Crystal  Space group  expt.  Theory  V/N [Å³/atom]
In3GaSb4  P-43m  -  rev-vdW-DF2  35.0
orthorhombic PbSe  #63  PbSe (Fm-3m): volume 28.45 Å³/atom (120 K, diffraction)  LDA  27.3
NbCo2  I41/amd  NbCo2 (Fd-3m): volume 12.95 Å³/atom (diffraction)  PBE  12.7
rock-salt SnSe  #225  volume 27.27 Å³/atom (diffraction)  PBEsol  26.1
ScInAl2O6  R3  -  PBEsol  10.3
trigonal InAl2P3  #156  -  PBE  22.6
monoclinic CuInSeS  #9  -  PBEsol  22.4
double perovskite Sr2ZnWO6  #14  volume 12.52 Å³/atom (diffraction)  vdW-DF-C09  12.4